Compound & Space group & Case & Theory & Mean atomic volume [Å³/atom] & lab value \\
\hline
Tl & Im-3m & - & DFT-r2SCAN & 29.8 & volume 29.25 Å³/atom (diffraction) \\
sulvanite-type Cu$_3$VSe$_4$ & - & - & DFT-PBE & 22.9 & - \\
Mo & - & - & DFT-r2SCAN & 15.7 & volume 15.57 Å³/atom (diffraction) \\
Zn$_2$C & Fm-3m & - & DFT-PBEsol & 11.2 & - \\
Pd & Fm-3m & at 6 GPa & PET-OMAD-S (machine-learned potential) & 14.1 & Pd (Fm-3m) at ambient pressure: volume 14.75 Å³/atom (diffraction) \\
zinc-blende ZnS & F-43m & at 4.5 GPa & WC & 18.3 & ZnS (F-43m) at ambient pressure: volume 20.51 Å³/atom (diffraction) \\
C15 Laves phase TaV$_2$ & - & at 4 GPa & DFT-r2SCAN & 14.6 & TaV2 (Fd-3m) at ambient pressure: volume 15.29 Å³/atom (diffraction) \\
PbAs2O6 & P-31m & - & DFT-PBEsol & 12.8 & - \\
ordered Sn$_{0.125}$Si$_{0.875}$ & P-4m2 & - & GFN1-xTB (tight binding) & 23.0 & - \\
rock-salt MgS & Fm-3m & - & PET-MAD-S 1.6 (machine-learned potential) & 17.6 & volume 17.61 Å³/atom (diffraction) \\
Li & Im-3m & at 3 GPa & PET-OMAD-S (machine-learned potential) & 17.0 & Li (Im-3m) at ambient pressure: volume 21.05 Å³/atom (20 K, diffraction) \\
CuAu-ordered GaP$_{0.5}$As$_{0.5}$ & - & - & DFT (LDA) & 21.2 & - \\
sudburyite (PdSb) & P6$_3$/mmc & - & PET-OMat-S (machine-learned potential) & 21.1 & volume 20.10 Å³/atom (diffraction) \\
ordered W$_{0.5}$Mo$_{0.5}$ & P4/nmm & - & DFT-PBEsol & 15.5 & - \\
NiAs-type SnCu & P63/mmc & at 2 GPa & DFT-PBEsol & 17.9 & SnCu (P63/mmc) at ambient pressure: volume 19.33 Å³/atom (diffraction) \\
TiSiC$_2$ & P-4m2 & -0.8% biaxial strain in the (110) plane & DFT (LDA) & 11.3 & - \\